Calculated properties

| Compound | Space group | Theory | Result | measured |
|---|---|---|---|---|
| rhombohedral HgS | R3m | GGA-PBEsol | atomic volume 25.4 Å3/atom | HgS (F-43m): volume 25.05 Å³/atom (diffraction) |
| AgTaSe3 | Cmcm | GGA-PBEsol | K0 83 GPa | - |
| tetragonal Ag2AuS4TiTl | P-42m | r²SCAN | density 5.716 g/cm³; average nearest-neighbor distance ⟨dNN⟩ 2.464 Å; lattice constant a 6.206 Å; c 5.982 Å; average nearest-neighbor distance around Ag (CN = 4) 2.575 Å; average nearest-neighbor distance around Au (CN = 4) 2.526 Å | - |
| trigonal AsB3PSb | P3m1 | MACE-MPA-0 (machine-learned potential) | atomic volume 14.7 Å3/atom | - |